Simulation summary

formula & space group & system & measured & theory & calculated bandgap [eV] \\
\hline
scheelite zirconium orthogermanate & - & (101) facet, 8.8 Å thick layer & - & HSE06 hybrid DFT & 5.14 \\
ZrYP2 & R-3m, No. 166 & (10-10) facet, 5.5 Å thick layer & - & r2SCAN meta-GGA & 0.00 \\
Mo4TaS10 & Cm, No. 8 & two-dimensional crystal, 1 monolayer & - & SG4 & 0.00 \\
Al2LuLaO6 & P4/mmm, No. 123 & - & - & AM05 & 3.20 \\
Bi2Au3Mg8 & Cmmm, No. 65 & (010) facet, 21.9 Å thick layer & - & HSE06 hybrid DFT & 0.00 \\
Zr2SSeTe2 & Pm, No. 6 & two-dimensional crystal, 1 monolayer & - & N12 & 0.00 \\
Ga2In3As5 & C2, No. 5 & (100) facet, 18.7 Å thick layer & - & r2SCAN+D3(BJ) & 1.03 \\
AgDySi & P-62m, No. 189 & - & - & HSE12s & 0.00 \\
half-Heusler CdNaAs & - & (110) facet, 9.2 Å thick layer & - & r2SCAN meta-GGA & 0.59 \\
Al2InC & P6_3/mmc, No. 194 & (10-10) facet, 5.4 Å thick layer & - & r2SCAN meta-GGA & 0.00 \\
Nb3Ti3Zr & - & (001)-cut slab, ~15 Å thick, indexed on the ordered crystal's axes, outermost Zr replaced by Ta & - & HSE12s & 0.00 \\
SnPb4Se4Te & Cm, No. 8 & - & SnPb4Se4Te (alloy, Fm-3m): band gap = 0.14 eV (300 K, handbook value) & HSE06 hybrid DFT & 0.62 \\
half-Heusler ErAuSn & F-43m & (110) surface, 4.7 Å film & - & v2-sregTM & 0.00 \\
Ni2PtCoFe2 & P4mm, No. 99 & (110) facet, 7.3 Å thick layer & - & HISS & 0.00 \\
IrW & P4/mmm, No. 123 & (110) facet, 9.7 Å thick layer & - & WC & 0.00 \\
Ir2SrGe2 & I4/mmm, No. 139 & - & - & rVV10 & 0.00 \\